First-principles data

SG4 gives the InGa4P2Sb3 (11-20) surface in R3m, #160 (8.4 Å film) a valence band maximum below the vacuum level of 4.68 eV.
HSE06 hybrid DFT predicts that a (11-20) slab of MgZn3Te4 (about 11 Å thick, with O for the outermost Te) has a valence band maximum below the vacuum level of 5.71 eV.
WC predicts that the Cs2SrZn2Se4 (010) surface in C2/m, #12 (8.4 Å film) has a valence band maximum below the vacuum level of 4.13 eV.
r2SCAN meta-GGA gives the YCuS2 (100) surface in Pnma, #62 (6.6 Å film) a valence band maximum below the vacuum level of 5.52 eV.
r2SCAN meta-GGA predicts that the Al2O3 (10-10) surface in P63/mmc, #194 (7.8 Å film) has a valence band maximum below the vacuum level of 6.53 eV.
MS0 gives the Cu2HgSiS3Se (010) surface in Cm, #8 (7.8 Å film) a valence band maximum below the vacuum level of 5.74 eV.
r2SCAN+rVV10 predicts that an isolated sheet of Zr2S3Se in C2/m, #12 (1 layer) has a valence band maximum below the vacuum level of 6.45 eV. Measurements on ZrS1.5Se0.5 (alloy, P-3m1) find an ionisation energy of 6.74 eV ((001) face, photoemission threshold).
DFT (PBEsol) predicts that the VN (110) surface in I41md, #109 (4.7 Å film) has a valence band maximum below the vacuum level of 3.41 eV.
PBE0@PBE gives the Cs2PtF6 (110) surface in Fm-3m, #225 (12.7 Å film) a valence band maximum below the vacuum level of 8.49 eV.
DFT-LDA predicts that an isolated sheet of ScTeI in Pmmn, #59 (2 layers) has a valence band maximum below the vacuum level of 5.35 eV.
r2SCAN meta-GGA predicts that the (100) surface of Cs2SCl4Br2 in I4/mmm (11.1 Å film) has a valence band maximum below the vacuum level of 6.68 eV.
HISS gives the cryolite-type Na3ScF6 (001) surface (16.2 Å film) a valence band maximum below the vacuum level of 9.99 eV.
r2SCAN meta-GGA predicts that the MgPb2SSe2 (100) surface in Imm2, #44 (8.1 Å film) has a valence band maximum below the vacuum level of 4.87 eV.
HISS gives the La2NSeF (110) surface in C2/m, #12 (7.6 Å film) (remark: doubtful: the cells may differ in a second way, such as a distortion that only some of them made, so their differences needn't come from the stated change) a valence band maximum below the vacuum level of 4.28 eV.
r2SCAN+rVV10 predicts that the (100) surface of Rb2NiCl5 in I4mm (7.0 Å film) has a valence band maximum below the vacuum level of 6.81 eV.
HSE06 hybrid DFT predicts that a neutral S-on-P antisite in a sheet of AuPS2 (32-atom cell) (remark: doubtful) has a valence band maximum below the vacuum level of 5.78 eV.
HSE06 hybrid DFT gives the Pb4Se3Te (110) surface in P4/mmm, #123 (15.5 Å film) a valence band maximum below the vacuum level of 4.70 eV.
HSE06 hybrid DFT predicts that the (001) surface of EuHfS3 in Pnma (12.9 Å film) has a valence band maximum below the vacuum level of 5.33 eV.
GAM gives the (010) surface of ZnWO4 in P21/c (11.7 Å film) a valence band maximum below the vacuum level of 7.17 eV.
DFT-LDA gives the RbAlSbH (11-20) surface in R3m, #160 (13.1 Å film) a valence band maximum below the vacuum level of 3.90 eV.
PBEsol+D3(BJ) predicts that the (100) surface of In2Al3P5 in C2 (17.8 Å film) has a valence band maximum below the vacuum level of 4.65 eV.
r2SCAN+D3(BJ)-ATM predicts that the Ga2NP (110) surface in Pmc21, #26 (12.1 Å film) has a valence band maximum below the vacuum level of 5.49 eV.
DFT-LDA gives the (100) surface of Ga2BN3 in Imm2 (8.8 Å film) a valence band maximum below the vacuum level of 5.66 eV.
r2SCAN+rVV10 predicts that the LaCu2InO4 (11-20) surface in P-3m1, #164 (7.2 Å film) has a valence band maximum below the vacuum level of 4.12 eV.